Simulation summary

## CoSi (space group No. 194)
PBEsol results
bulk modulus: 199 GPa
measured: CoSi (P213): bulk modulus 207 GPa

## bcc Ta
PBEsol results
bulk modulus: 209 GPa
measured: bulk modulus 200 GPa

## InCrCN (space group No. 123)
SevenNet-0 (machine-learned potential) results
bulk modulus: 196 GPa

## GaN
LDA results
bulk modulus: 203 GPa
measured: bulk modulus 210 GPa (wurtzite, Brillouin scattering)

## MgCr2O4 (space group No. 227)
PBEsol results
remark: not the ground state
bulk modulus: 187 GPa
measured: bulk modulus 189 GPa (spinel)

## SnTe (space group No. 166), using the GeTe cell parameters
PBEsol results
bulk modulus: 93 GPa
measured: unstrained SnTe (cubic, Fm-3m): bulk modulus 43.5 GPa (300 K)

## RuCoPtSi6 (space group No. 44)
PET-OMat-S (machine-learned potential) results
remark: doubtful: it relaxed to a cell whose proportions differ from the given one's by over 8%
bulk modulus: 149 GPa

## YSc2InN4 (space group No. 119)
PET-OMat-S (machine-learned potential) results
bulk modulus: 167 GPa

## wurtzite InAs (space group No. 186)
PBE+D3(BJ) results
bulk modulus: 54 GPa
measured: InAs (4-coordinated, F-43m): bulk modulus 59.2 GPa

## face-centered cubic Co
PBE results
bulk modulus: 210 GPa
measured: bulk modulus 182 GPa (300 K)

## LuH2 (space group No. 225), using the LaH2 cell parameters
r2SCAN results
bulk modulus: 9 GPa

## PdCoB2 (space group Pmn21)
PET-OMat-S (machine-learned potential) results
bulk modulus: 236 GPa

## InBAsSb (space group Pm)
SevenNet-0 (machine-learned potential) results
bulk modulus: 22 GPa

## Ga2AlPAs2 (space group No. 6)
SevenNet-0 (machine-learned potential) results
bulk modulus: 68 GPa

## VNbSi4 (space group No. 12)
SevenNet-0 (machine-learned potential) results
bulk modulus: 176 GPa

## PdNi2 (space group No. 71)
SevenNet-l3i5 (machine-learned potential) results
bulk modulus: 178 GPa

## YZn (space group No. 221), using the YCu cell parameters
PET-OMat-S (machine-learned potential) results
bulk modulus: 81 GPa
measured: unstrained YZn (Pm-3m): bulk modulus 62 GPa

## YSc2AlN4 (space group No. 69)
PET-OMat-S (machine-learned potential) results
bulk modulus: 186 GPa

## ordered Cd0.75Hg0.25S0.75Se0.25 (space group No. 6)
SevenNet-l3i5 (machine-learned potential) results
bulk modulus: 51 GPa

## gamma-VH2 (space group No. 225)
MACE-MPA-0 (machine-learned potential) results
bulk modulus: 198 GPa

## HfZr5N6 (space group No. 12)
PET-OMAD-S (machine-learned potential) results
bulk modulus: 246 GPa

## ordered Mg0.5Zn0.5In2O4 (space group No. 216)
SevenNet-l3i5 (machine-learned potential) results
bulk modulus: 137 GPa

## Ru (space group Fm-3m)
optB88-vdW results
bulk modulus: 309 GPa
measured: Ru (P63/mmc): bulk modulus 316 GPa

## AgPb (space group No. 221)
vdW-DF-C09 results
bulk modulus: 70 GPa

## InSc3Al2N6 (space group P3m1)
PET-MAD-S 1.6 (machine-learned potential) results
bulk modulus: 160 GPa

## HfO2 (space group No. 29)
PET-OMAD-S (machine-learned potential) results
bulk modulus: 216 GPa
measured: HfO2 (PbCl2 type, Pnma): bulk modulus 340 GPa

## half-Heusler HfNiSn (space group F-43m)
PET-OMat-S (machine-learned potential) results
bulk modulus: 132 GPa

## LiBeP (space group No. 129)
WC results
bulk modulus: 66 GPa

## MoZrN2 (space group P-6m2)
PBEsol results
bulk modulus: 304 GPa

## HfNb2C3 (space group C2/m)
SevenNet-l3i5 (machine-learned potential) results
bulk modulus: 276 GPa

## alpha-Bi2Se3
PBE+D3(BJ) results
bulk modulus: 39 GPa
measured: bulk modulus 32.9 GPa (powder, equation-of-state fit)

## La2WO6 (space group Ccce)
PET-OMAD-S (machine-learned potential) results
bulk modulus: 35 GPa